Q: What does anisotropic Eliashberg theory in PBEsol give for ScTi₄N₅ (space group I4/mmm, No. 139)?
A: The superconducting transition temperature from anisotropic Eliashberg theory is 8.9 K.

Task: estimate the anisotropic Eliashberg theory in PBEsol result for YSc₂Se₃ (space group P3̄m1, No. 164).
Answer: superconducting transition temperature from anisotropic Eliashberg theory 6.7 K

Task: estimate the anisotropic Eliashberg theory in PBEsol result for Li₂Pd₂H₃ (space group P4/mmm, No. 123).
Answer: superconducting transition temperature from anisotropic Eliashberg theory 2.2 K

Task: estimate the anisotropic Eliashberg theory in PBEsol result for Li₃PtGe₂ (space group I4₁/amd, No. 141).
Answer: superconducting transition temperature from anisotropic Eliashberg theory 0.9 K

Task: estimate the anisotropic Eliashberg theory in PBEsol result for BaRu2B2 (space group I4/mmm).
Answer: superconducting transition temperature from anisotropic Eliashberg theory 5.1 K

Task: estimate the anisotropic Eliashberg theory in PBEsol result for V5CN4 (space group P-6m2).
Answer: superconducting transition temperature from anisotropic Eliashberg theory 0.0 K

Q: What does anisotropic Eliashberg theory in PBEsol give for Ba3SrSi8 (space group P-3m1)?
A: The superconducting transition temperature from anisotropic Eliashberg theory is 0.0 K.

Task: estimate the anisotropic Eliashberg theory in PBEsol result for TlIn₈Pb₂ (space group I4/mmm, No. 139).
Answer: superconducting transition temperature from anisotropic Eliashberg theory 3.9 K

Q: What does anisotropic Eliashberg theory in PBEsol give for PdPb₂Bi₂ (space group P4/nmm, No. 129)?
A: The superconducting transition temperature from anisotropic Eliashberg theory is 3.7 K.

Task: estimate the anisotropic Eliashberg theory in PBEsol result for ZrNbC₂ (space group P4/nmm, No. 129).
Answer: superconducting transition temperature from anisotropic Eliashberg theory 11.0 K

Task: estimate the anisotropic Eliashberg theory in PBEsol result for Cu₃H₂ (space group R3̄c, No. 167).
Answer: superconducting transition temperature from anisotropic Eliashberg theory 17.4 K

Q: What does anisotropic Eliashberg theory in PBEsol give for TiNb₂C₃ (space group P3̄m1, No. 164)?
A: The superconducting transition temperature from anisotropic Eliashberg theory is 5.6 K.

Task: estimate the anisotropic Eliashberg theory in PBEsol result for Nb₄C₃N (space group R3̄m, No. 166).
Answer: superconducting transition temperature from anisotropic Eliashberg theory 16.4 K

Task: estimate the anisotropic Eliashberg theory in PBEsol result for TiNb₃ (space group Immm, No. 71).
Answer: superconducting transition temperature from anisotropic Eliashberg theory 17.3 K
In the lab, Ti0.25Nb0.75 (alloy, Im-3m) shows a superconducting temperature of 9.93 K (magnetic).

Task: estimate the anisotropic Eliashberg theory in PBEsol result for Zr₆ON₂ (space group Pnnm, No. 58).
Answer: superconducting transition temperature from anisotropic Eliashberg theory 3.2 K

Task: estimate the anisotropic Eliashberg theory in PBEsol result for Hf₅Si₃ (space group I4/mcm, No. 140).
Answer: superconducting transition temperature from anisotropic Eliashberg theory 2.2 K

Task: estimate the anisotropic Eliashberg theory in PBEsol result for LaRhSi (space group P213).
Answer: superconducting transition temperature from anisotropic Eliashberg theory 0.0 K
As measured, LaRhSi (P213) has a superconducting temperature of 4.35 K (cubic).

Task: estimate the anisotropic Eliashberg theory in PBEsol result for TaMo₂S₆ (space group P6₃/mcm, No. 193).
Answer: superconducting transition temperature from anisotropic Eliashberg theory 0.3 K

Task: estimate the anisotropic Eliashberg theory in PBEsol result for Hf₃Ti₂NbN₆ (space group C2/m, No. 12).
Answer: superconducting transition temperature from anisotropic Eliashberg theory 13.5 K

Task: estimate the anisotropic Eliashberg theory in PBEsol result for La₆YCd (space group R32, No. 155) (remark: relaxed again into space group Fm-3m).
Answer: superconducting transition temperature from anisotropic Eliashberg theory 5.4 K

Q: What does anisotropic Eliashberg theory in PBEsol give for VB3 (space group R-3m)?
A: The superconducting transition temperature from anisotropic Eliashberg theory is 0.1 K.

Q: What does anisotropic Eliashberg theory in PBEsol give for BaAlGe (space group P6₃/mmc, No. 194)?
A: The superconducting transition temperature from anisotropic Eliashberg theory is 6.4 K.
Experimentally, BaAlGe (P-6m2) has a superconducting temperature of 6.3 K (by magnetic susceptibility, on a pressed powder).

Task: estimate the anisotropic Eliashberg theory in PBEsol result for ZrNb₂C₃ (space group I4/mmm, No. 139).
Answer: superconducting transition temperature from anisotropic Eliashberg theory 9.3 K

Task: estimate the anisotropic Eliashberg theory in PBEsol result for Mg3B5C (space group P-6m2).
Answer: superconducting transition temperature from anisotropic Eliashberg theory 16.9 K

Q: What does anisotropic Eliashberg theory in PBEsol give for alpha-titanium carbosilicide?
A: The superconducting transition temperature from anisotropic Eliashberg theory is 0.0 K.

Q: What does anisotropic Eliashberg theory in PBEsol give for rocksalt zirconium(III) nitride?
A: The superconducting transition temperature from anisotropic Eliashberg theory is 8.9 K.
Measurements on it find a superconducting temperature of 10.7 K (NaCl structure, approximate).

Q: What does anisotropic Eliashberg theory in PBEsol give for NbMo₄N₃ (space group C2/m, No. 12)?
A: The superconducting transition temperature from anisotropic Eliashberg theory is 19.1 K.

Q: What does anisotropic Eliashberg theory in PBEsol give for Zr₇N₆H₂ (space group R3̄m, No. 166)?
A: The superconducting transition temperature from anisotropic Eliashberg theory is 3.5 K.

Q: What does anisotropic Eliashberg theory in PBEsol give for MoRe₃O₈ (space group P2, No. 3)?
A: The superconducting transition temperature from anisotropic Eliashberg theory is 0.0 K.

Task: estimate the anisotropic Eliashberg theory in PBEsol result for Tc₂CuIn₈ (space group P4/mmm, No. 123).
Answer: superconducting transition temperature from anisotropic Eliashberg theory 1.9 K

Q: What does anisotropic Eliashberg theory in PBEsol give for LiAuGe (space group P63/mmc)?
A: The superconducting transition temperature from anisotropic Eliashberg theory is 3.1 K.

Task: estimate the anisotropic Eliashberg theory in PBEsol result for Ba₃Bi₄O₁₂ (space group Im3̄, No. 204).
Answer: superconducting transition temperature from anisotropic Eliashberg theory 1.9 K